Simulation summary

Compound  Symmetry  System  Functional  Remark  Result  measured
BaAu₂In₂  I4/mmm, No. 139  -  HSE12s  without LO-TO splitting  highest phonon wavenumber at q = 0 (without LO–TO splitting) 134 cm^-1  -
MgTiCu2Ga2  P-3m1  -  DFT (r2SCAN)  -  heat of formation -0.3 eV/atom  -
Lu₃O₄Br  P4/mmm, No. 123  -  AM05  -  atomic volume 16 Å^3/atom  -
alpha-SnS  -  (100)-plane biaxial strain: +3%  DFT-PBEsol  doubtful: it relaxed to a cell whose proportions differ from the given one's by over 8%  atomic volume 24 Å^3/atom  unstrained SnS (Pnma): volume 24.31 Å³/atom (diffraction)
LuZrZnCd  I4/mmm, No. 139  -  vdW-DF-cx  -  heat of formation -0.2 eV/atom  -
hexagonal diamond Si  P63/mmc  -1.5% biaxial strain in the (10-10) plane  hybrid DFT (HSE06)  -  calculated lowest direct bandgap 1.527 eV  unstrained Si (diamond, Fd-3m): smallest direct gap 3.4 eV (approximate)
Sb  I4/mmm, No. 139  -  MACE-MPA-0 (machine-learned potential)  -  atomic volume 27 Å^3/atom  Sb (R-3m): volume 30.14 Å³/atom (diffraction)
TiRuIrIn  F4̄3m, No. 216  -  r2SCAN+rVV10  -  heat of formation -0.6 eV/atom  -
MgCd5Se4Te2  P31m  -  DFT-PBEsol  without LO-TO splitting  highest phonon wavenumber at q = 0 (without LO–TO splitting) 258 cm^-1  -
NaSrAs  F4̄3m, No. 216  -  optB88-vdW  -  calculated band gap 1.3 eV  -
MgZn2STeSe  C2  -  DFT-PBEsol  -  longitudinal acoustic velocity (polycrystalline average) 4.375 km s⁻¹; S-wave velocity of the polycrystalline material 2.223 km s⁻¹; elastic Debye temperature θD 256.3 K  -
Ti₆MoWCo₄  I4/mmm, No. 139  -  EAM (force field)  -  GH 53.37 GPa; Young's modulus (Voigt–Reuss–Hill average) 142.9 GPa; ω_max(Γ) of the simulation cell 296.0 cm^-1; mixing energy relative to Ti₃WCo₂ and Ti₃MoCo₂ in the P4/mmm structure 0.506 meV/atom; Voigt-Reuss-Hill Poisson ratio ν_VRH 0.339; longitudinal acoustic velocity (polycrystalline average) 5.458 km s⁻¹  -